Calculated properties

In the lab, unstrained SnSb2Te4 (R-3m) shows a highest zone-centre phonon of 160.9 cm⁻¹ (Raman scattering). With r²SCAN+rVV10, we obtain for SnSb₂Te₄ in R3̄m (under biaxial strain of -2.4% in the (0001) plane) (remark: without LO-TO splitting) a highest zone-center phonon frequency of 177 cm-1.